Simulation summary

| crystal | space group | case | theory | result | measured |
|---|---|---|---|---|---|
| NaTaWO6 | P3 | no spin | r²SCAN | density 6.74 g cm⁻³; E<sub>coh</sub> 6.37 eV/atom | - |
| Li3TlHg2Te4 | I-4m2 | - | r²SCAN | magnetization M 0.00 μ_B/atom | - |
| Ba<sub>3</sub>Fe<sub>2</sub>O<sub>7</sub> | I4/mmm | - | r2SCAN+U | E<sub>form</sub> -2.32 eV/atom | - |
| AuPClF<sub>3</sub> | P2<sub>1</sub>/m | - | r2SCAN+rVV10 | volume per atom 17.9 Å3/atom | AuPClF3 (Pnma): volume = 19.26 Å³/atom (diffraction) |